Computed values

crystal; space group; experiment; theory; remark; result
NaLaTe2; R-3m; -; r²SCAN; -; calculated smallest direct gap 2.54 eV
NdVO3; P21/m; -; r²SCAN+U; 4f levels left out; calculated smallest direct gap 1.37 eV
Cu2ZnSiSeS3; Pc; -; HSE; -; "calculated smallest direct gap 2.79 eV; calculated band gap in the presence of spin-orbit coupling 2.78 eV"
SrTe2; I4/mcm; -; HSE; -; "calculated smallest direct gap 2.07 eV; calculated band gap in the presence of spin-orbit coupling 0.83 eV"
SrGaGeH; P3m1; -; HSE; -; "calculated smallest direct gap 1.32 eV; calculated band gap in the presence of spin-orbit coupling 0.95 eV"
In5As3Se3; P31m; -; HSE; -; "calculated smallest direct gap 1.12 eV; calculated band gap in the presence of spin-orbit coupling 0.99 eV"
AgBiF4; P4/mmm; -; r²SCAN0; -; "calculated smallest direct gap 5.05 eV; mass per unit volume 7.23 g/cm^3; formation energy with respect to competing phases 16 meV atom⁻¹"
tetragonal double perovskite Sr2CaWO6; -; Sr2CaWO6 (P21/c): band gap 3.6 eV (powder, diffuse reflectance); HSE; -; calculated smallest direct gap 4.61 eV
Rb8Ta6O19; I4/m; -; HSE; -; "calculated smallest direct gap 5.04 eV; calculated band gap in the presence of spin-orbit coupling 5.02 eV"
RbUI6; R-3; -; HSE; -; "calculated smallest direct gap 1.87 eV; calculated band gap in the presence of spin-orbit coupling 1.76 eV"
IrPSe; P2_13; -; HSE; -; "calculated smallest direct gap 2.73 eV; calculated band gap in the presence of spin-orbit coupling 2.22 eV"
CaPdF4; I4/mcm; density 4.59 g/cm³ (KBrF4 type, pycnometry); PBE0; -; "calculated smallest direct gap 4.29 eV; mass per unit volume 4.52 g/cm^3; formation energy with respect to competing phases -8 meV atom⁻¹"
Mg2HgCdS4; Pmn2_1; -; HSE; -; "calculated smallest direct gap 2.72 eV; calculated band gap in the presence of spin-orbit coupling 2.71 eV"
Na3AgSn2O6; C2/m; -; HSE; -; "calculated smallest direct gap 2.40 eV; mass per unit volume 5.66 g/cm^3; formation energy with respect to competing phases 41 meV atom⁻¹"
YBiO4; P2/c; -; HSE; -; calculated smallest direct gap 2.22 eV
Ca2SnO4; Pbam; band gap 5.05 eV; HSE; -; "calculated smallest direct gap 4.62 eV; calculated band gap in the presence of spin-orbit coupling 4.53 eV"